DFT results

(100)-oriented SeTi2 surface (C2/m), 6.9 Å thick film by DFT (LDA) (remark: doubtful: it includes the strain energy of another functional's geometry) => E_surf 1.11 J/m²
Cu3SbS4 (Pmn21), Ge substituting for Cu (site 2 of 2), 1 in 12 by DFT-r2SCAN => density of states N(E) averaged over approximately EF ± 0.4 eV 0.406 states/eV per atom
(10-10)-oriented Al4IrNiRh2 surface (R-3m), 6.0 Å thick film by DFT-PBEsol => E_surf 2.22 J/m²
Cr5CsS8 (C2/m), neutral Cr vacancy (site 3 of 3), 28-atom cell, μi = μi(pure element) by DFT-r2SCAN (remark: not the ground state) => formation energy 4.42 eV
Ca5InSi2 (Fmmm), neutral In vacancy, 32-atom cell, from the pure elements by MS-B86bl (remark: doubtful: it includes the strain energy of another functional's geometry) => formation energy 1.27 eV
MgHgSe2 (I-42d), Ga substituting for Mg, 1 in 10 by DFT-HSE06 (remark: doubtful: it includes the strain energy of another functional's geometry) => ΔE_sub 2.17 eV
Ca2O4Sn (Pbam), Pt substituting for Sn, 1-in-4 replacement by DFT-HSE06 (remark: doubtful: it includes the strain energy of another functional's geometry) => ΔE_sub 3.50 eV
As5Sc6Te (C2/m), neutral Te antisite on the As site (site 1 of 3), 36-atom simulation cell by HISS (remark: doubtful: the average over energy may be far from the value at the Fermi level itself, and can even change the other way) => density of states N(E) averaged over approximately EF ± 0.4 eV 0.195 states/eV per atom
Cl2IK (C2/c), neutral K self-interstitial, 32-atom simulation cell by DFT-HSE06 => calculated maximum gap around the Fermi energy 2.058 eV, total spin moment per cell 1 Bohr magnetons, maximum local spin moment 0.172 Bohr magnetons
Al3W (Pmm2), Ta substituting for W, 1-in-8 replacement by SCAN+rVV10 (remark: doubtful: it includes the strain energy of another functional's geometry) => ΔE_sub -0.36 eV
Zr4FeAg (P4/mcc), (101) surface, 8.4 Å film by DFT-r2SCAN => average distance from each atom to its closest neighbor 2.572 Å, film thickness (nucleus to nucleus) 7.024 Å, shortest interatomic distance d_min 2.364 Å
(110)-oriented GaIr4Sc5 surface (P4/mmm), 9.1 Å thick film by DFT (LDA) => work function 3.74 eV
Co2GeMn (Fm-3m), Sb substituting for Ge, 1-in-8 replacement by vdW-DF2 => density of states N(E) averaged over approximately EF ± 0.4 eV 0.417 states/eV per atom, degree of spin polarisation around EF 48.79 %, total spin moment per cell 41 Bohr magnetons, maximum local spin moment 3.044 Bohr magnetons
B2CaCo3 (P6/mmm), neutral interstitial C atom, 36-atom simulation cell by DFT-r2SCAN => largest displacement of a host atom 0.743 Å
Sr2CoO2Br2 (I4/mmm) by r2SCAN+D3(BJ) => lattice parameter a 4.053 Å, lattice parameter c 16.46 Å [observed: a = 4.089, c = 16.408 Å (powder X-ray diffraction)]
InN (F-43m), Pd substituting for In, 1-in-16 replacement by DFT-r2SCAN => lattice parameter a 4.991 Å, average of the 4 shortest interatomic distances from the doping site 2.139 Å, ΔV_atom/V_atom -0.490 %
CsSmS2 (R-3m) by DFT-HSE06 => density of states N(E) averaged over approximately EF ± 0.2 eV 0.754 states/eV per atom, degree of spin polarisation around EF 100 %, maximum local spin moment 5.255 Bohr magnetons
VSn2Se6 (R-3), sheet, 2 layers by r2SCAN+D3(BJ) (remark: not the ground state; doubtful: the cells may differ in a second way, such as a distortion that only some of them made, so their differences needn't come from the stated change) => cleavage energy Ecl 0.26 J/m²
(110)-oriented BaBiHgNa surface (F-43m), 14.1 Å thick film by HISS+SOC => calculated smallest direct gap 0.668 eV
Ta2W2MoS10 (Cm), sheet, 1 layer by r2SCAN+SOC => calculated band gap Eg 0.21 eV
As2C2Nb3Ti3 (Cm) by DFT-r2SCAN => E_form -0.89 eV per atom
TiPtSi (Pnma), neutral C interstitial, 24-atom cell, from the pure elements by rMS-RPBEl (remark: doubtful: it includes the strain energy of another functional's geometry) => formation energy 2.21 eV
(101)-oriented AgPd3Ti2 surface (P4/mmm), 11.0 Å thick film by DFT-PBEsol => density of states N(E) averaged over approximately EF ± 0.2 eV 1.093 states/eV per atom
BaSrTe2 (R-3m), neutral interstitial Cu atom, 28-atom cell, μi = μi(pure element) by DFT-PBEsol (remark: doubtful) => formation energy 1.26 eV